Computed values

compound & symmetry & system & theory & calculated E$_{gap}$ [eV] & lab value \\
\hline
monoclinic ordered SnS$_{1.5}$Se$_{0.5}$ & Cm, No. 8 & ultrathin sheet, 1L & HSE & 1.82 & - \\
β-Y$_{2}$Si$_{2}$O$_{7}$(110) surface & C2/m, No. 12 & slab thickness = 16.3 Å & HSE06@PBE & 5.89 & - \\
GaSb-I(110) surface & - & slab thickness = 8.6 Å & HSE06@PBE & 1.05 & bulk GaSb (ZnS type, F-43m): band gap 0.7 eV (298 K) \\
NaLiNb2O6 & R3 & - & HSE06@PBE & 5.13 & - \\
ilmenite MgSnO$_{3}$(0001) surface & - & slab thickness = 9.4 Å & HSE06@PBE & 4.69 & MgSnO3 (phase not stated): optical gap 3.38 eV (film, direct allowed, spray-deposited from 1:1 Mg:Sn solution, annealed at 500 C, Tauc plot) \\
orthorhombic ordered Sb$_{2}$S$_{1.5}$Se$_{1.5}$ & Pmn2$_{1}$, No. 31 & ultrathin sheet, number of layers: 2 & PBE+D3(BJ) & 0.97 & Sb2S1.5Se1.5 (alloy, Pnma): band gap 1.33 eV (nanostructure, optical absorption) \\
Ta$_{2}$NbVTeSe$_{7}$ & - & ultrathin sheet & HSE & 0.00 & - \\
tetragonal VAu$_{4}$(110) surface & I4/m, No. 87 & slab thickness = 9.1 Å & GGA-PBEsol & 0.00 & - \\
cubic BaTaO$_{3}$ & Pm$\bar{3}$m, No. 221 & - & HSE & 0.00 & - \\
Sn2SSe3 & P-3m1 & sheet, 1 layer & HSE & 1.44 & - \\
C49 HfGe$_{2}$(001) surface & - & slab thickness = 3.8 Å & GGA-PBEsol & 0.00 & bulk HfGe2 (Cmcm): band gap 0 eV (a metal, no gap) \\
orthorhombic YSc$_{2}$N$_{3}$(010) surface & Immm, No. 71 & slab thickness = 7.0 Å & HSE & 1.26 & - \\
monoclinic NiNbO$_{4}$(001) surface & P2/c, No. 13 & slab thickness = 9.9 Å & HSE & 1.89 & - \\
TiRe & - & (010) film, about 9 Å thick ({110} on the underlying cubic axes) & RPBE & 0.00 & - \\
monoclinic MgSiO$_{3}$ & C2/m, No. 12 & - & HSE06@PBE & 6.27 & MgSiO3 (enstatite, Pbca): band gap 8.8 eV (300 K, normal-incidence specular reflectance) \\
trigonal BiBr$_{3}$ & P$\bar{3}$1m, No. 162 & - & HSE03 & 3.15 & - \\